Within r2SCAN+U, monoclinic Sr2CoTeO6 in #14 is found to have a cell volume per atom of 12.6 Å3/atom.
Within r2SCAN, half-Heusler YPdSb in F-43m is found to have a cell volume per atom of 23.7 Å3/atom.
Within r2SCAN, PbSb2O6 in P-31m is found to have a heat of formation of -1.55 eV/atom.
Within r2SCAN, the hexagonal Hf2Mn3Ge (10-10) surface in #194 is found to have a specific surface energy of 1.89 J/m².
spinel CoGa2O4 was studied in r2SCAN+U, where its D_calc equals 5.98 g/cm3 and its formation energy ΔE_cp relative to the most competing phases equals -50 meV per atom.
Within r2SCAN, foordite (SnNb2O6) is found to have a net magnetic moment μ of 0.00 Bohr magnetons per atom.
tetragonal Ag3PS4 in #121 was studied in HSE06, where its calculated smallest direct band-gap energy E_g,dir equals 2.46 eV. Experimentally, Ag3PS4 (Pmn21) has a band gap of 2.43 eV (powder, diffuse reflectance).
Within r2SCAN+rVV10, the (210) surface of TmNiSn in Pnma (no spin) is found to have a work function of 3.82 eV.
rhombohedral Zr2Ni2Be15 in #166 was studied in r2SCAN, where its calculated bandgap energy equals 0.00 eV.
tetragonal GaCrTeO6 in #102 was studied in r2SCAN+U, where its bulk modulus equals 218 GPa.
Within r2SCAN, La15Ni8O32 in Cm is found to have a cell volume per atom of 13.4 Å3/atom.
cubic Sc4FeAl3 in #229 was studied in the RPA on formation and cohesion (on r2SCAN's orbitals), where its formation energy from exact exchange plus RPA correlation (EXX+RPA) equals -0.37 eV/atom and its RPA atomization energy per atom equals 4.07 eV/atom.